Calculated properties

orthorhombic Ti₄Sn₃SrO₁₂ [Amm2, orthorhombic], -0.5% uniaxial strain along [010] | r2SCAN meta-GGA | lattice constant a 7.640 Å | unit-cell parameter b 7.555 Å | c-axis lattice parameter 9.249 Å | ρ 5.146 g cm⁻³ | average nearest-neighbour interatomic distance 1.958 Å | shortest Sn nearest-neighbour distance 2.264 Å
rhombohedral ZrSrN₂ [R-3m, rhombohedral] | r2SCAN meta-GGA | lattice constant a 3.376 Å | c-axis lattice parameter 17.77 Å | ρ 5.875 g cm⁻³ | average nearest-neighbour interatomic distance 2.370 Å; vs experimental value: a = 3.373, c = 17.676 Å (powder X-ray diffraction)
tetragonal AuAgPt₆ [P4/mmm, tetragonal], -3% biaxial strain in the (001) plane | r2SCAN meta-GGA | lattice constant a 3.867 Å | c-axis lattice parameter 8.266 Å | ρ 19.82 g cm⁻³ | average nearest-neighbour interatomic distance 2.734 Å | shortest Pt nearest-neighbour distance 2.734 Å | longest center-to-vertex distance in the Pt coordination polyhedron 2.841 Å
rhombohedral BiAlO3 [R3c], -2.4% uniaxial strain along [11-20] | HSE06 hybrid DFT | lattice constant a 5.392 Å | c-axis lattice parameter 13.40 Å | ρ 8.559 g cm⁻³ | average nearest-neighbour interatomic distance 1.932 Å | shortest O nearest-neighbour distance 1.853 Å | longest center-to-vertex distance in the O coordination polyhedron 2.072 Å; vs experimental value: unstrained BiAlO3 (R3c): a = 5.375, c = 13.391 Å (powder); unstrained BiAlO3 (perovskite, R3c): density 8.201 g/cm³ (from unit-cell volume)
ZrRh6Al [P4/mmm], +1% biaxial strain in the (001) plane | r2SCAN meta-GGA | lattice constant a 5.544 Å | c-axis lattice parameter 3.803 Å | ρ 10.45 g cm⁻³ | average nearest-neighbour interatomic distance 2.694 Å | shortest Rh nearest-neighbour distance 2.660 Å | longest center-to-vertex distance in the Rh coordination polyhedron 2.884 Å
tetragonal NiPdSi₂ [P4mm, tetragonal] | r2SCAN meta-GGA | lattice constant a 3.242 Å | c-axis lattice parameter 4.885 Å | ρ 7.155 g cm⁻³ | average nearest-neighbour interatomic distance 2.354 Å
triclinic C₁₈H₁₀Cl₂O₂S₂ [P-1, triclinic] | r²SCAN+D3(BJ) | lattice constant a 3.828 Å | unit-cell parameter b 8.756 Å | c-axis lattice parameter 11.20 Å | ρ 1.749 g cm⁻³ | average nearest-neighbour interatomic distance 1.266 Å | shortest H nearest-neighbour distance 1.080 Å; vs experimental value: a = 3.861, b = 8.825, c = 11.232 Å (single crystal, 130 K, single-crystal X-ray diffraction, on the paper's own axes)
TiPt2S3Se3 [Cm] | rev-vdW-DF2 | lattice constant a 12.43 Å | unit-cell parameter b 3.593 Å | c-axis lattice parameter 8.649 Å | ρ 6.940 g cm⁻³ | average nearest-neighbour interatomic distance 2.431 Å | lattice angle β of the conventional cell 107.2 °
tetragonal Fe₃Ta₂Zr [P4/mmm, tetragonal], spins ferromagnetic | DFT (PBEsol) | lattice constant a 3.049 Å | c-axis lattice parameter 9.329 Å | ρ 11.89 g cm⁻³ | average nearest-neighbour interatomic distance 2.620 Å
NbVO5 [P4/nmm], +2% uniaxial strain along [001] | r2SCAN meta-GGA | lattice constant a 6.748 Å | c-axis lattice parameter 4.170 Å | ρ 3.915 g cm⁻³ | average nearest-neighbour interatomic distance 1.725 Å | shortest V nearest-neighbour distance 1.709 Å | longest center-to-vertex distance in the V coordination polyhedron 1.709 Å
Li2ZnSi [F-43m] | r2SCAN meta-GGA | lattice constant a 6.002 Å | ρ 3.298 g cm⁻³ | average nearest-neighbour interatomic distance 2.599 Å
tetragonal Bi₈O₈Te₃S [P4/mmm, tetragonal] | DFT (PBEsol) | lattice constant a 5.566 Å | c-axis lattice parameter 12.47 Å | ρ 9.523 g cm⁻³ | average nearest-neighbour interatomic distance 2.531 Å
Sb4As2TeS3 [Cm] | HSE06+D3 | lattice constant a 11.01 Å | unit-cell parameter b 3.998 Å | c-axis lattice parameter 12.73 Å | ρ 5.556 g cm⁻³ | average nearest-neighbour interatomic distance 2.501 Å | lattice angle β of the conventional cell 113.3 °
orthorhombic Co₂LaP [Cmmm, orthorhombic], no spin | DFT (PBEsol) | lattice constant a 3.758 Å | unit-cell parameter b 16.89 Å | c-axis lattice parameter 3.915 Å | ρ 7.693 g cm⁻³ | average nearest-neighbour interatomic distance 2.434 Å
tetragonal Cs₃O₄F [I4/mmm, tetragonal], at 4 GPa | r2SCAN meta-GGA | lattice constant a 4.145 Å | c-axis lattice parameter 19.76 Å | ρ 4.710 g cm⁻³ | average nearest-neighbour interatomic distance 2.066 Å | shortest O nearest-neighbour distance 1.335 Å | longest center-to-vertex distance in the O coordination polyhedron 1.335 Å
tetragonal In₅N₃As₂ [I4/mmm, tetragonal], at 6 GPa | r2SCAN meta-GGA | lattice constant a 3.555 Å | c-axis lattice parameter 26.20 Å | ρ 7.680 g cm⁻³ | average nearest-neighbour interatomic distance 2.314 Å | shortest N nearest-neighbour distance 2.170 Å | longest center-to-vertex distance in the N coordination polyhedron 2.514 Å
rhombohedral CoIr₂Zr₄ [R-3m, rhombohedral], at 8 GPa | r2SCAN meta-GGA | lattice constant a 4.521 Å | c-axis lattice parameter 21.93 Å | ρ 10.37 g cm⁻³ | average nearest-neighbour interatomic distance 2.743 Å | shortest Zr nearest-neighbour distance 2.737 Å | longest center-to-vertex distance in the Zr coordination polyhedron 2.789 Å
Na2LiAu3C6 [R32] | HSE06 hybrid DFT | lattice constant a 7.335 Å | ρ 4.913 g cm⁻³ | average nearest-neighbour interatomic distance 1.746 Å
β-InSe [P6₃/mmc, hexagonal], -2% uniaxial strain along [0001] | r²SCAN+D3(BJ) | lattice constant a 4.032 Å | c-axis lattice parameter 16.62 Å | ρ 5.500 g cm⁻³ | average nearest-neighbour interatomic distance 2.642 Å | shortest Se nearest-neighbour distance 2.642 Å | longest center-to-vertex distance in the Se coordination polyhedron 2.642 Å; vs experimental value: unstrained InSe (hexagonal, P63/mmc): density 5.55 g/cm³; unstrained InSe (β, P63/mmc): a = 4, c = 16.62 Å (exfoliated flakes, X-ray diffraction)
tetragonal MoW₄Nb₃ [P4/mmm, tetragonal], -2% uniaxial strain along [110] | r2SCAN meta-GGA | lattice constant a 3.195 Å | c-axis lattice parameter 12.93 Å | ρ 13.97 g cm⁻³ | average nearest-neighbour interatomic distance 2.739 Å | shortest Mo nearest-neighbour distance 2.717 Å | longest center-to-vertex distance in the Mo coordination polyhedron 2.773 Å
monoclinic NiGe [C2/m, monoclinic], +1% biaxial strain in the (001) plane | r2SCAN meta-GGA | lattice constant a 11.80 Å | unit-cell parameter b 3.821 Å | c-axis lattice parameter 4.863 Å | ρ 8.125 g cm⁻³ | average nearest-neighbour interatomic distance 2.409 Å | shortest Ge nearest-neighbour distance 2.388 Å
orthorhombic Ni₇Co₃ [Amm2, orthorhombic], +1% uniaxial strain along [100] | DFT (PBEsol) | lattice constant a 3.508 Å | unit-cell parameter b 3.463 Å | c-axis lattice parameter 17.13 Å | ρ 9.380 g cm⁻³ | average nearest-neighbour interatomic distance 2.427 Å | shortest Ni nearest-neighbour distance 2.420 Å
NbVF6 [I4/mmm], +1% biaxial strain in the (110) plane | DFT (PBEsol) | lattice constant a 5.671 Å | c-axis lattice parameter 8.008 Å | ρ 3.325 g cm⁻³ | average nearest-neighbour interatomic distance 1.996 Å | shortest Nb nearest-neighbour distance 1.990 Å | longest center-to-vertex distance in the Nb coordination polyhedron 2.010 Å
tetragonal AlCr₈ [I4/mmm, tetragonal], -1% uniaxial strain along [001] | r2SCAN meta-GGA | lattice constant a 8.585 Å | c-axis lattice parameter 2.801 Å | ρ 7.126 g cm⁻³ | average nearest-neighbour interatomic distance 2.400 Å | shortest Cr nearest-neighbour distance 2.310 Å | longest center-to-vertex distance in the Cr coordination polyhedron 2.994 Å
monoclinic ZrCu [Cm, monoclinic], -1.5% uniaxial strain along [001] | r2SCAN meta-GGA | lattice constant a 6.598 Å | unit-cell parameter b 8.269 Å | c-axis lattice parameter 5.194 Å | ρ 7.418 g cm⁻³ | average nearest-neighbour interatomic distance 2.628 Å | shortest Zr nearest-neighbour distance 2.638 Å; vs experimental value: unstrained ZrCu (amorphous, metallic glass): density 7.33 g/cm³
triclinic C₁₀H₁₈Br₂N₄S₂Sn [P-1, triclinic], +1.2% uniaxial strain along [010] | r²SCAN+D3(BJ) (remark: doubtful: the cells may differ in a second way, such as a distortion that only some of them made, so their differences needn't come from the stated change) | lattice constant a 6.903 Å | c-axis lattice parameter 8.645 Å | ρ 2.147 g cm⁻³ | shortest Br nearest-neighbour distance 2.356 Å | longest center-to-vertex distance in the Br coordination polyhedron 2.356 Å | strain averaged over the two transverse directions -0.383 %; vs experimental value: C10H18Br2N4S2Sn (P-1): a = 8.641, b = 7.236, c = 7.337 Å (293 K, X-ray diffraction, on the paper's own axes)
rhombohedral ordered AlP₀.₈Sb₀.₂ [R3m, rhombohedral], +1.5% uniaxial strain along [0001] | HSE06 hybrid DFT | lattice constant a 3.949 Å | c-axis lattice parameter 49.44 Å | ρ 2.840 g cm⁻³ | average nearest-neighbour interatomic distance 2.408 Å | shortest P nearest-neighbour distance 2.383 Å | longest center-to-vertex distance in the P coordination polyhedron 2.409 Å
SiO2 [Ama2], at 8 GPa | HSE06 hybrid DFT | lattice constant a 7.917 Å | unit-cell parameter b 8.369 Å | c-axis lattice parameter 4.544 Å | ρ 2.651 g cm⁻³ | average nearest-neighbour interatomic distance 1.603 Å | shortest O nearest-neighbour distance 1.602 Å; vs experimental value: SiO2 (hexagonal quartz-like) at ambient pressure: density 2.65 g/cm³
orthorhombic VNO₂F₆ [Cmmm, orthorhombic], at 2 GPa | HSE06+D3 | lattice constant a 6.591 Å | unit-cell parameter b 6.673 Å | c-axis lattice parameter 5.391 Å | ρ 2.954 g cm⁻³ | average nearest-neighbour interatomic distance 1.575 Å | shortest N nearest-neighbour distance 1.120 Å
monoclinic BiSc₃SeS₅ [P2₁/m, monoclinic] | r2SCAN meta-GGA | lattice constant a 10.83 Å | unit-cell parameter b 3.851 Å | c-axis lattice parameter 10.95 Å | ρ 4.492 g cm⁻³ | average nearest-neighbour interatomic distance 2.620 Å | lattice angle β of the conventional cell 109.4 °
tetragonal Cu₂Ba₂AsSbF₂ [P4mm, tetragonal] | r2SCAN meta-GGA | lattice constant a 4.326 Å | c-axis lattice parameter 9.262 Å | ρ 6.096 g cm⁻³ | average nearest-neighbour interatomic distance 2.564 Å
rhombohedral ordered Cd₀.₈₇₅Zn₀.₁₂₅Se₀.₁₂₅Te₀.₈₇₅ [R3m, rhombohedral], +2% biaxial strain in the (0001) plane | r2SCAN meta-GGA | lattice constant a 4.650 Å | c-axis lattice parameter 88.18 Å | ρ 5.504 g cm⁻³ | average nearest-neighbour interatomic distance 2.786 Å | shortest Zn nearest-neighbour distance 2.652 Å | longest center-to-vertex distance in the Zn coordination polyhedron 2.782 Å